Computed values

* Si2GeC (Cm): GGA-PBEsol lattice constant a 12.60 Å, lattice constant b 3.450 Å, lattice constant c 6.121 Å, density 3.885 g/cm³, mean distance to the nearest neighbour 2.039 Å, β of the conventional cell 115.2 °
* W3MoO12 (tungsten molybdenum oxide) (P4/mmm), -1% [001] uniaxial strain: GGA-PBEsol lattice constant a 7.613 Å, lattice constant c 3.766 Å, density 6.387 g/cm³, mean distance to the nearest neighbour 1.892 Å, shortest distance from O to its first shell of neighbours 1.883 Å, longest distance from O to its first shell of neighbours 1.908 Å
* Zr2Ti3N5 (zirconium titanium nitride) (C2/m): GGA-PBE lattice constant a 10.33 Å, lattice constant b 3.108 Å, lattice constant c 7.636 Å, density 6.160 g/cm³, mean distance to the nearest neighbour 2.145 Å, β of the conventional cell 119.5 °
* TlMn3Fe4O12 (C2/m): PBE+U lattice constant a 10.65 Å, lattice constant b 7.564 Å, lattice constant c 7.528 Å, β of the conventional cell 134.8 °
* pyrite CoS2, ferromagnetic: GGA-PBEsol lattice constant a 5.397 Å, density 5.199 g/cm³; vs measured: CoS2 (Pa-3): a = 5.536 Å (single crystal); CoS2 (cattierite, Pa-3): density 4.8213 g/cm³ (X-ray density)
* NbMoS4 (niobium molybdenum sulfide), atomically thin sheet, uniaxial strain of +3% in the sheet plane, transverse to the shortest primitive vector: GGA-PBEsol lattice constant a 3.211 Å, lattice constant b 5.777 Å, mean distance to the nearest neighbour 2.417 Å, height between the outermost atoms 3.091 Å, shortest distance from Mo to its first shell of neighbours 2.406 Å, longest distance from Mo to its first shell of neighbours 2.423 Å
* zinc-blende GaSb (F-43m): LDA lattice constant a 6.056 Å, density 5.726 g/cm³, mean distance to the nearest neighbour 2.622 Å, shortest distance from Sb to its first shell of neighbours 2.622 Å, longest distance from Sb to its first shell of neighbours 2.622 Å; vs measured: a = 6.1 Å (zincblende, 298 K), density 5610 kg/m³ (zincblende, 298 K)
* CsCl-type MgPd: r²SCAN lattice constant a 3.155 Å, density 6.915 g/cm³, mean distance to the nearest neighbour 2.732 Å, shortest distance from Pd to its first shell of neighbours 2.732 Å, longest distance from Pd to its first shell of neighbours 2.732 Å; vs measured: a = 3.16 Å (diffraction)
* Ag3AuCl4 (silver gold chloride) (I4/mmm): GGA-PBE lattice constant a 5.457 Å, lattice constant c 11.97 Å, density 6.170 g/cm³, mean distance to the nearest neighbour 2.731 Å
* HfMoO5 (hafnium molybdenum oxide) (Pmn2_1): GGA-PBE lattice constant a 3.857 Å, lattice constant b 3.969 Å, lattice constant c 13.26 Å, density 5.799 g/cm³, mean distance to the nearest neighbour 1.890 Å, shortest distance from Mo to its first shell of neighbours 1.726 Å
* HfNb3O8 (Immm), -2.4% biaxial strain in the (001) plane: r²SCAN lattice constant a 5.910 Å, lattice constant b 6.651 Å, lattice constant c 7.033 Å, density 7.030 g/cm³, mean distance to the nearest neighbour 1.990 Å, shortest distance from Nb to its first shell of neighbours 1.961 Å
* In2S3 (indium sulfide) (R-3m), (0001) in-plane biaxial strain of -0.75%: PBE+D3(BJ) lattice constant a 3.781 Å, lattice constant c 26.54 Å, density 4.940 g/cm³, mean distance to the nearest neighbour 2.576 Å, shortest distance from In to its first shell of neighbours 2.515 Å, longest distance from In to its first shell of neighbours 2.818 Å; vs measured: unstrained In2S3 (β, I41/amd): density 4.61 g/cm³
* PdCrO2 (palladium chromium oxide) (C2/m): LDA lattice constant a 4.735 Å, lattice constant b 2.888 Å, lattice constant c 6.226 Å, density 7.645 g/cm³, mean distance to the nearest neighbour 1.943 Å, β of the conventional cell 103.7 °
* LaLuSi2O7 (C2): r²SCAN lattice constant a 7.051 Å, lattice constant b 9.055 Å, lattice constant c 4.723 Å, density 5.404 g/cm³, mean distance to the nearest neighbour 1.747 Å, β of the conventional cell 100.8 °
* MoO3 (molybdenum oxide), atomically thin sheet: r²SCAN lattice constant a 3.673 Å, height between the outermost atoms 6.289 Å, shortest distance from O to its first shell of neighbours 1.670 Å, longest distance from O to its first shell of neighbours 1.937 Å
* ScInN2 (scandium indium nitride) (P4/mmm), -1% [001] uniaxial strain: LDA lattice constant a 3.196 Å, lattice constant c 4.515 Å, density 6.764 g/cm³, mean distance to the nearest neighbour 2.257 Å, shortest distance from N to its first shell of neighbours 2.257 Å, longest distance from N to its first shell of neighbours 2.260 Å
* SnSiS2F2 (Pmn21): rev-vdW-DF2 lattice constant a 4.640 Å, lattice constant b 9.600 Å, lattice constant c 5.517 Å, density 3.364 g/cm³, mean distance to the nearest neighbour 2.007 Å
* Fe4CdB4Pb (Cmmm): GGA-PBE lattice constant a 2.961 Å, lattice constant b 13.12 Å, lattice constant c 5.758 Å, density 8.702 g/cm³, mean distance to the nearest neighbour 2.108 Å
* SrPbAsI (Pmm2), 0.5 GPa: GGA-PBEsol lattice constant a 4.288 Å, lattice constant b 5.056 Å, lattice constant c 8.029 Å, density 4.737 g/cm³, mean distance to the nearest neighbour 2.916 Å, shortest distance from I to its first shell of neighbours 3.162 Å
* SeS (C2), C2 order with 100% unlike pairs: PBE+D3(BJ) lattice constant a 11.95 Å, density 3.928 g/cm³, mean distance to the nearest neighbour 2.266 Å, β of the conventional cell 126.6 °; vs measured: SeS (phase not stated): density 3.056 g/cm³ (273 K)
* Sr2CaO3 (strontium calcium oxide) (P-3m1), (0001) in-plane biaxial strain of +2.4%: GGA-PBE lattice constant a 3.681 Å, lattice constant c 8.693 Å, density 4.287 g/cm³, mean distance to the nearest neighbour 2.558 Å, shortest distance from Ca to its first shell of neighbours 2.516 Å, longest distance from Ca to its first shell of neighbours 2.516 Å
* HfZrN (hafnium zirconium nitride) (Pm), (001) in-plane biaxial strain of -1.5%: r²SCAN lattice constant a 5.390 Å, lattice constant b 3.212 Å, lattice constant c 10.74 Å, density 10.13 g/cm³, mean distance to the nearest neighbour 2.227 Å, shortest distance from Hf to its first shell of neighbours 2.204 Å
* V2NiP3 (vanadium nickel phosphide) (C2/m): GGA-PBE lattice constant a 12.28 Å, lattice constant b 3.230 Å, lattice constant c 8.206 Å, β of the conventional cell 102.3 °
* Hf3N2O3 (Cmcm), +0.75% [001] uniaxial strain: r²SCAN lattice constant a 4.012 Å, lattice constant b 10.45 Å, lattice constant c 10.56 Å, density 9.169 g/cm³, mean distance to the nearest neighbour 2.078 Å, shortest distance from O to its first shell of neighbours 2.056 Å
* GeTa2C2Sn (P3m1), (0001) in-plane biaxial strain of +1%: LDA lattice constant a 3.392 Å, lattice constant c 9.977 Å, density 9.644 g/cm³, mean distance to the nearest neighbour 2.158 Å, shortest distance from C to its first shell of neighbours 2.028 Å, longest distance from C to its first shell of neighbours 2.127 Å
* AgCuSnSe3 (silver copper tin selenide) (Cm), +1.5% [100] uniaxial strain: GGA-PBEsol lattice constant a 13.81 Å, lattice constant b 4.133 Å, lattice constant c 5.805 Å, density 5.852 g/cm³, mean distance to the nearest neighbour 2.453 Å, shortest distance from Cu to its first shell of neighbours 2.376 Å
* Ti3Co3Ge2Si (P-62m): GGA-PBEsol lattice constant a 6.078 Å, lattice constant c 3.658 Å, density 7.006 g/cm³, mean distance to the nearest neighbour 2.420 Å
* GaAlO3 (gallium aluminum oxide) (R-3), -1% [11-20] uniaxial strain: GGA-PBE lattice constant a 4.925 Å, lattice constant c 13.41 Å, density 5.152 g/cm³, mean distance to the nearest neighbour 1.890 Å, shortest distance from Al to its first shell of neighbours 1.877 Å, longest distance from Al to its first shell of neighbours 1.978 Å
* 1T-TiTe2: PBE+D3(BJ) lattice constant a 3.695 Å, lattice constant c 6.374 Å, density 6.677 g/cm³, mean distance to the nearest neighbour 2.748 Å, shortest distance from Te to its first shell of neighbours 2.748 Å, longest distance from Te to its first shell of neighbours 2.748 Å; vs measured: a = 3.76 Å (hexagonal), density 6.34 g/cm³ (hexagonal)
* HgZnTe2 (mercury zinc telluride) (R3m): GGA-PBE lattice constant a 4.536 Å, lattice constant c 22.28 Å, density 6.540 g/cm³, mean distance to the nearest neighbour 2.732 Å, shortest distance from Hg to its first shell of neighbours 2.839 Å, longest distance from Hg to its first shell of neighbours 2.853 Å
* InNiF4 (indium nickel fluoride) (Pbcn): PBE+U lattice constant a 5.130 Å, lattice constant b 12.71 Å, lattice constant c 5.295 Å
* Cs2TlNiF6 (cesium thallium nickel fluoride) (Fm-3m), 10 GPa: LDA lattice constant a 8.368 Å, density 7.286 g/cm³, mean distance to the nearest neighbour 2.133 Å, shortest distance from Ni to its first shell of neighbours 1.869 Å, longest distance from Ni to its first shell of neighbours 1.869 Å, change in volume -11.21 %